| Formula | Symmetry | System | experiment | Theory | Remark | Volume [Å^3/atom] |
|---|---|---|---|---|---|---|
| GaYP$_{2}$ | P3m1 | - | - | GGA-PBE | - | 26.1 |
| MoSSe | P3m1 | - | - | GFN1-xTB (tight binding) | doubtful: it relaxed to a cell whose proportions differ from the given one's by over 8% | 19.0 |
| SiO2 | P6322 | - | SiO2 (P3221): volume = 12.56 Å³/atom (298 K, diffraction) | rigid-ion Morse (force field) | doubtful | 17.0 |
| W$_{3}$GeSi$_{5}$ | Fmm2 | P = 7.5 GPa | - | SevenNet-0 (machine-learned potential) | - | 13.5 |
| antifluorite K2ReBr6 | Fm-3m | +1.2% biaxial strain in the (001) plane | unstrained K2ReBr6 (Fm-3m): volume = 31.65 Å³/atom (diffraction) | r²SCAN | not the ground state | 32.1 |
| YInAlN$_{3}$ | I4mm | P = 5 GPa | - | PET-OMAD-S (machine-learned potential) | - | 11.7 |
| antiperovskite Mn$_{3}$GaC | Pm$\bar{3}$m | - | volume = 11.83 Å³/atom (diffraction) | GGA-PBE | - | 11.0 |
| NbSn$_{2}$S$_{6}$ | P$\bar{3}$m1 | - | - | LDA | - | 20.3 |
| CoNi$_{3}$Ge$_{2}$Si$_{2}$ | Pm | (010)-plane biaxial strain: +1.6% | - | GGA-PBE | - | 12.9 |
| rock-salt BaTe | Fm-3m | - | volume = 42.62 Å³/atom (diffraction) | r²SCAN | - | 44.0 |
| In$_{3}$AlP$_{3}$As | P3m1 | -0.75% [0001] uniaxial strain | - | PET-OMat-S (machine-learned potential) | - | 25.6 |
| Ti$_{2}$TaW$_{3}$ | P3m1 | (0001)-plane biaxial strain: -0.8% | - | EAM (force field) | - | 16.7 |